{"compound": "Ta₂Ca₂O₇", "space_group": "C2/m", "observed": "Ta2Ca2O7 (Fd-3m): volume = 12.67 Å³/atom (diffraction)", "method": "PBEsol", "volume [Å³ per atom]": 16.0}
{"compound": "Na2ZrSeO6", "space_group": "R-3", "system": "+2% biaxial strain in the (0001) plane", "method": "PBEsol", "volume [Å³ per atom]": 11.4}
{"compound": "TlLi₃", "space_group": "Fm-3m", "method": "GW (G₀W₀@PBEsol)", "density of states within about 0.2 eV of the Fermi level [states/eV per atom]": 0.381, "mean Fermi velocity [10⁵ m/s]": 8.614}
{"compound": "Ta₅V₃", "space_group": "P4/mmm", "system": "+2% (001) biaxial strain", "method": "r2SCAN", "strain normal to the (001) plane [%]": -2.292}
{"compound": "TiSnSe₄", "space_group": "P-42c", "system": "at 3 gigapascals", "method": "HSE06", "remark": "doubtful", "computed smallest direct gap [eV]": 0.962}
{"compound": "Ni3Au4", "space_group": "I4/mmm", "system": "+1.2% uniaxial strain along [100]", "method": "PET-OMat-S (machine-learned potential)", "volume [Å³ per atom]": 14.8}
{"compound": "ordered CuIn₀.₅Al₀.₅O₂", "space_group": "P2/m", "method": "HSE06", "computed smallest direct gap [eV]": 2.218}
{"compound": "Co₃Ti₂Y", "space_group": "P4/mmm", "method": "MACE-MPA-0 (machine-learned potential)", "remark": "without LO-TO splitting", "top optical phonon [cm⁻¹]": 273}